Computed values

Sn5SiO12 (Cm) / GGA-PBEsol / volume: 16.0 Å³ per atom
Sr2IrNiO6 (Fm-3m) / r²SCAN / volume: 12.1 Å³ per atom
CuLaBaS2Se (Cmcm, No. 63) / PBEsol+D3 / volume: 25.0 Å³ per atom
In2CdSiO6 (R3, No. 146) / GGA-PBEsol / volume: 11.4 Å³ per atom
Sr2CN2I2 (C2/m) / r²SCAN / volume: 29.3 Å³ per atom
L10 FePt (P4/mmm), +2% uniaxial strain along [100] / HSE12s / volume: 14.9 Å³ per atom; vs expt.: unstrained FePt (P4/mmm): volume 13.70 Å³/atom (diffraction)
Al4Cu2AgIr (P3m1, No. 156) / SOGGA / volume: 14.8 Å³ per atom
Nb2MgO6 (C2/m, No. 12) / HSE06 / volume: 12.4 Å³ per atom; vs expt.: Nb2MgO6 (Pbcn): volume 11.31 Å³/atom (diffraction)